Computed values

Experimentally, LuCrO3 (Pnma) has an ordered moment of 2.76 μB (for Cr, at 1.5 K, by neutron diffraction, on a powder). According to PBE0, orthorhombic lutetium chromite (LuCrO3) (Pnma, No. 62) (under 9 GPa pressure) (remark: not the ground state) has a maximum local spin moment of 2.382 μ_B. At the DFT-PBE level, rhombohedral TaTiC (R3m, No. 160) shows an enthalpy of formation of -0.61 eV atom⁻¹. According to DFT-PBEsol, orthorhombic Ru2SrBaO6 (Amm2, No. 38) has a d_max from Ru to its first coordination shell of 2.040 angstrom. At the DFT-PBE level, Co2NiSi6 (P-3m1) shows an enthalpy of formation of -0.46 eV atom⁻¹. Measurements on unstrained ZnS (sphalerite, F-43m) find a band gap of 3.6 eV. According to GW (G₀W₀@PBE), zinc-blende ZnS (F-43m, No. 216) ([110] axis strained uniaxially by -1.6%) has a theoretical band gap of 3.07 eV. At the SevenNet-0 (machine-learned potential) level, Ba2HfRuO6 (P4/mmm) (remark: not the ground state) shows an atomic volume of 14.2 Å³/atom. According to DFT-PBEsol, orthorhombic Hf4Ti4CN7 (Amm2, No. 38) has a cell parameter a of 4.377 angstrom, a lattice parameter b of 8.765 angstrom, a unit-cell parameter c of 8.767 angstrom, a crystal density of 10.03 g/cm3, a mean nearest-neighbour distance of 2.153 angstrom and a shortest Hf–X distance (X in the first shell) of 2.161 angstrom. According to PET-OMat-S (machine-learned potential), rhombohedral Ga2In2SbAs3 (R3m, No. 160) has an elastic tensor component C44 of 23.53 GPa, a polycrystalline Poisson's ratio ν (Hill average) of 0.281, an empirically predicted hardness H_V of 3.651 GPa, a longitudinal acoustic velocity (polycrystalline average) of 3.894 km s⁻¹, a polycrystalline transverse sound velocity of 2.149 km s⁻¹ and a θ_D from the mean sound velocity of 233.8 K. At the PBE+U level, orthorhombic TlMn2Sr4O9 (Fmm2, No. 42) shows a maximum local spin moment of 3.540 μ_B. At the PBE+D3(BJ) level, ZrSSe (P3m1) shows an atomic volume of 23.1 Å³/atom. In experiments on Si (Ia-3), the volume is 18.26 Å³/atom (diffraction). At the modified Tersoff (force field) level, silicon-III shows an atomic volume of 18.1 Å³/atom. At the DFT-PBEsol level, CoPt2Ni2Si4 (P3m1) (-0.5% uniaxial strain along [0001]) shows an atomic volume of 13.7 Å³/atom. According to DFT-r2SCAN, monoclinic ScYSi2O7 (C2/m, No. 12) (67% unlike-species pairs, C2 ordering) has a crystal density of 3.746 g/cm3, a mean nearest-neighbour distance of 1.724 angstrom, a cell parameter a of 10.37 angstrom, a lattice parameter b of 8.662 angstrom, a unit-cell parameter c of 6.724 angstrom and an interaxial angle β in the conventional cell of 117.6 deg. At the DFT-PBEsol level, rhombohedral MnCdO2 (R-3m, No. 166) ((0001) in-plane biaxial strain of +1.2%) shows a net spin moment of 1.24 μ_B/atom. At the r²SCAN+rVV10 level, tetragonal AlCu2Ag2 (I4mm, No. 107) shows a density of states within about 0.2 eV of the Fermi energy of 0.244 states/eV per atom. At the PET-OMat-S (machine-learned potential) level, tetragonal SnRuSr2O6 (P4/mmm, No. 123) (under 2 GPa pressure) (remark: not the ground state) shows an atomic volume of 13.1 Å³/atom.